Calculated properties

Calculations on LiCdZnInS$_4$ in P2/m, monoclinic with HSE06+D3 yield a magnetic moment per atom of 0.00 μ_B/atom.

With HSE, we obtain for brownmillerite-type Sr$_2$In$_2$O$_5$ a calculated direct band gap of 2.31 eV and a calculated band gap in the presence of spin-orbit coupling of 2.31 eV.

Calculations on CaSnO$_3$ (calcium stannate) in Pnma, orthorhombic with a hybrid's calculation of manganese's light (HSE06 ΔSCF on r²SCAN+U's structure, scaled to measurement) yield an E$_{em}$(Mn²⁺) of 2.04 eV.

With r²SCAN, we obtain for Ba3Lu4O9 in R32 a volume per atom of 16.2 Å^3/atom. Experimentally, Ba3Lu4O9 (R3) has a volume of 16.24 Å³/atom (diffraction).

Calculations on tetragonal beta-bismuth oxide with r²SCAN yield a heat of formation of -1.27 eV atom⁻¹. Experiment gives Bi2O3 (P21/c) a formation enthalpy of -137.1 kcal/mol, or -1.189 eV/atom (291 K).

With r²SCAN, we obtain for a (001) slab of Ru$_3$Ge in P4/mmm, tetragonal a γ$_{surf}$ of 1.54 J m-2.

With band alignment in G0W0 (on r²SCAN's bands), we obtain for the (211) surface of Ca3SiO4(O2) in C2/c (remark: about 0.4 eV less on a face of like energy) an ionisation energy of the most stable surface (G₀W₀) of 6.53 eV and a G0W0 electron affinity of the most stable surface of -0.40 eV.

Calculations on Bi$_6$Zr$_9$Te$_{16}$ in P-1, triclinic with r²SCAN+rVV10 yield a shear modulus of 11 GPa and a Young's modulus of elasticity of 29 GPa.

Calculations on a (311) slab of sulvanite Cu$_3$VS$_4$ in P-43m, cubic with r²SCAN (remark: may be polar) yield a γ$_{surf}$ of 0.69 J m-2.

Calculations on Ba$_2$CaH$_6$ in Pnma, orthorhombic with r²SCAN+rVV10 yield a heat of formation of -0.65 eV atom⁻¹.

Calculations on Y2ZnTe4 in Pnma with r²SCAN+rVV10 yield a magnetic moment per atom of 0.00 μ_B/atom.

With r²SCAN, we obtain for a (210) slab of Ti$_6$C$_2$N in P4$_2$/mnm, tetragonal a γ$_{surf}$ of 2.42 J m-2.